DFT results

At the QSGW with the vertex level, Pb$_2$TiO$_6$ [P4$_2$/mnm] shows a bandgap E$_g$ (QSGW + vertex) of 3.27 eV and a minimum direct band gap from QSGW with vertex corrections of 3.27 eV.
According to QSGW with the vertex, Zn$_7$Be$_5$Si$_6$O$_{24}$ [P1] has a bandgap E$_g$ (QSGW + vertex) of 8.23 eV and a minimum direct band gap from QSGW with vertex corrections of 8.23 eV.
At the QSGW with the vertex level, CsAu (cesium auride) [Fm$\bar{3}$m] shows a bandgap E$_g$ (QSGW + vertex) of 4.38 eV and a minimum direct band gap from QSGW with vertex corrections of 4.38 eV. Measurements on CsAu (Pm-3m) find a band gap of 2.5 eV.
According to QSGW with the vertex, AlN (aluminum nitride) has a bandgap E$_g$ (QSGW + vertex) of 6.59 eV and a minimum direct band gap from QSGW with vertex corrections of 6.59 eV. In the lab, it shows a band gap of 6.0 eV (wurtzite, 300 K) and a band gap of 6.2 eV (2H, 300 K).
At the QSGW with the vertex level, SrSiF$_6$ (strontium fluorosilicate) [R$\bar{3}$m] shows a bandgap E$_g$ (QSGW + vertex) of 14.13 eV and a minimum direct band gap from QSGW with vertex corrections of 14.13 eV.
At the QSGW with the vertex level, Ga$_2$SbAs [I$\bar{4}$2d] shows a bandgap E$_g$ (QSGW + vertex) of 1.20 eV and a minimum direct band gap from QSGW with vertex corrections of 1.20 eV. As measured, GaAs0.5Sb0.5 (alloy, F-43m) has a band gap of 0.81 eV.
According to QSGW with the vertex, S (sulphur) [I222] has a bandgap E$_g$ (QSGW + vertex) of 4.15 eV and a minimum direct band gap from QSGW with vertex corrections of 4.33 eV. Measurements on S (native sulfur, Fddd) find a band gap of 2.6 eV (approximate).
According to QSGW with the vertex, beta-trilithium phosphate has a bandgap E$_g$ (QSGW + vertex) of 10.78 eV and a minimum direct band gap from QSGW with vertex corrections of 10.91 eV. In experiments on Li3PO4 (Pnma), the optical gap is 8.16 eV (single crystal, 293 K, optical absorption edge at K = 100 cm-1). In experiments on Li3PO4 (γ, Pnma), the band gap is 8.0 eV (single crystal).